Calculated properties

Calculations on KMgCO3F [P-6m2] with DFT-r2SCAN yield a cell volume per atom of 12.4 Å³/atom. Calculations on HfO2 [P42/nmc] (at 15 GPa) with DFT-r2SCAN yield a cell volume per atom of 10.3 Å³/atom. In the lab, HfO2 (P21/c) at ambient pressure shows a volume of 11.53 Å³/atom (diffraction).